CoTi4S8 in C2/m by r2SCAN => net spin moment 0.12 μB/atom
HB3O5 in P2_1, monoclinic by r2SCAN => average volume per atom 6.8 Å3/atom
La2CuRhO6 in R-3, transition: Curie by PBE+U linear response, mean field => TC^MFA (linear response) 359 K
KZnP in P-6m2 by r2SCAN => formation energy -0.58 eV/atom
TlInCl2 in P2_1/m, monoclinic by r2SCAN => electronic contribution to the dielectric constant from r2SCAN 5.41
Li3W2N4 in R-3m by r2SCAN => net spin moment 0.00 μB/atom
α-PbO2-type MgH2 by AFQMC on cohesion (with the RPA's size correction) => AFQMC cohesive energy 2.38 eV/atom, relative correlation contribution to the cohesive energy 25 %; vs measured: MgH2 (P42/mnm): cohesive energy 2.27 eV per atom
FeVO4 in F-43m, cubic by PBE+U => maximum atomic magnetic moment μ_max 3.68 Bohr magnetons, magnetization 0.00 T, energy of the lowest non-ferromagnetic order relative to the ferromagnetic state -25 meV per magnetic atom; vs measured: FeVO4 (P-1): ordered moment 4.51 μB (for Fe, the largest of three sites, along the ellipse's major axis, at 2 K, by neutron diffraction)
CsMg2Au2 in I4/mmm, tetragonal by PBE => net spin moment 0.00 μB/atom
MoNiPt in Imm2, orthorhombic by r2SCAN => formation energy -0.23 eV/atom
Cr(OH)3 in P31m, trigonal by PBE => calculated minimum direct band gap 1.94 eV
Na3AgS2 in Ibam, orthorhombic by r2SCAN => D_calc 2.89 g/cc, formation energy with respect to competing phases -6 meV per atom, E_coh 3.03 eV/atom